Calculated properties

PBE+D3 predicts that Ga3Al2P2Sb3 (space group Cm) (on the lattice of Ga3Al2As2Sb3) (remark: doubtful: the gap is so narrow that the bands may be crossed or inverted) has a calculated E_gap of 0.12 eV.
PBEsol+SOC predicts that NbW₂ (space group P-3m1) has a calculated E_gap of 0.00 eV.
DFT-LDA predicts that Sn₂GeSe₆ (space group P-31m) (under an applied pressure of 3 GPa) has a calculated E_gap of 0.00 eV.
DFT (PBE) gives ordered Si₀.₅Ge₀.₅ (space group Cm) ([010]–[001] shear strain: +4.5%) a calculated E_gap of 0.25 eV. Experiment gives Si0.5Ge0.5 (alloy, amorphous) an optical gap of 1.43 eV (film, hydrogenated a-Si,Ge:H, about 50 at.% Ge, magnetron sputtered, Tauc plot).
HSE06@PBE predicts that Zn₂HfSnO₆ (space group R3) (under an applied pressure of 8 GPa) has a calculated E_gap of 4.84 eV.
r2SCAN meta-GGA predicts that ordered WS₁.₂₅Se₀.₇₅ (space group Pm) (-1% equibiaxial strain in (001)) has a calculated E_gap of 1.00 eV.
r2SCAN meta-GGA gives BaFe2P2I2 (space group Immm) (spins ferromagnetic) a calculated E_gap of 0.00 eV.
DFT (PBEsol) predicts that Cs₂Pd₃Se₄ (space group Fddd) (lattice fixed to that of Rb₂Pd₃Se₄) has a calculated E_gap of 1.02 eV.
HSE06@PBE gives CsBa₂AsCl₂ (space group P-6m2) (uniaxial strain ε = +1.5% along [11-20]) a calculated E_gap of 1.63 eV.
DFT-LDA predicts that Mo4Se3Te5 (space group Pm) (at 2 GPa) has a calculated E_gap of 0.00 eV.
r2SCAN meta-GGA gives TaTiRe₂ (space group P2/m) ((001) biaxial strain, ε∥ = -1.5%, ε⊥ = 0) a calculated E_gap of 0.00 eV.
rev-vdW-DF2 predicts that Sn₂Ge₂SeTe₃ (space group Pm) has a calculated E_gap of 0.17 eV.
DFT (PBEsol) predicts that an ultrathin sheet of MgCl₂ has a calculated E_gap of 6.05 eV.
revPBE gives Al3B5C (space group Amm2) (on the lattice of Mg3B5C) a calculated E_gap of 0.00 eV.
PBE0@PBE gives Sr3GaN3 (space group P63/m) a calculated E_gap of 2.15 eV.
RPBE gives TaN (space group P63/mmc) (-0.5% biaxial strain in the (11-20) plane) a calculated E_gap of 0.00 eV. Experimentally, unstrained TaN (ε, hexagonal B35) has a band gap of 0 eV (a metal, no gap).
DFT (PBE) gives MnP-type NiSi (space group Pnma) ([010]–[100] shear strain: +3%) a calculated E_gap of 0.00 eV. In the lab, unstrained NiSi (Pnma) shows a band gap of 0 eV (metallic, no gap).
optB88-vdW gives Ga₄TeSeS₂ (space group P3m1) (under uniaxial strain of +2% in the [1-100] direction, other dimensions fixed) a calculated E_gap of 0.00 eV.
HSE06@PBE gives In6Se7 (space group P21/m) (+2% uniaxial strain along [100]) (remark: doubtful: the step to a band edge, which was taken from another method's bands, may not hold here) a calculated E_gap of 0.62 eV. Experiment gives unstrained In6Se7 (P21/m) a band gap of 0.73 eV (300 K, microtransmittance).
DFT-LDA predicts that GeSi2C2Sn (space group Imm2) has a calculated E_gap of 0.00 eV.
rVV10 gives an ultrathin sheet of ordered W₀.₅Mo₀.₅O₃ (both in-plane lattice constants changed by +1.5%) a calculated E_gap of 1.72 eV.
r2SCAN meta-GGA predicts that SiTi (space group Fm-3m) (-1.5% biaxial strain in the (001) plane, other dimensions held) has a calculated E_gap of 0.00 eV. When unstrained SiTi (Pnma) is measured, the band gap is 0 eV (metallic, no gap).
LAK predicts that BaSrHf₂O₆ (space group P4/mmm) has a calculated E_gap of 4.39 eV.
DFT (PBEsol) predicts that Bi₃Sb (space group R3m) (+1.5% equibiaxial strain in (0001)) has a calculated E_gap of 0.00 eV.
PBE0@PBE predicts that InGa2Al3As6 (space group Cm) (on the lattice of InGa2Al3P6) has a calculated E_gap of 2.39 eV.
WC gives AlN (lattice fixed to that of GaN) a calculated E_gap of 3.54 eV. In the lab, unstrained AlN (wurtzite, P63mc) shows a band gap of 6.2 eV (300 K, direct).
optB88-vdW predicts that TaSSe (space group P63mc) has a calculated E_gap of 0.00 eV. In experiments on TaSSe (1T, P-3m1), the band gap is 0 eV (a metal, no gap).
WC gives PbTaO₃ (space group Pm-3m) a calculated E_gap of 0.00 eV.
DFT (PBE) predicts that Ti₂PtNiSi₄ (space group Pm) (-0.5% equibiaxial strain in (010)) has a calculated E_gap of 0.00 eV.
DFT (PBE) predicts that an ultrathin sheet of Mg₃CuCl₈ (both in-plane lattice constants changed by +0.8%) has a calculated E_gap of 0.00 eV.
DFT (PBEsol) predicts that LaNiSi (space group I41md) has a calculated E_gap of 0.00 eV. In experiments on LaNiSi (I41md), the band gap is 0 eV (a metal, no gap).
HSE06@PBE gives Mg₃Zn₃SSe₅ (space group Cm) (+1.5% equibiaxial strain in (001)) a calculated E_gap of 2.53 eV.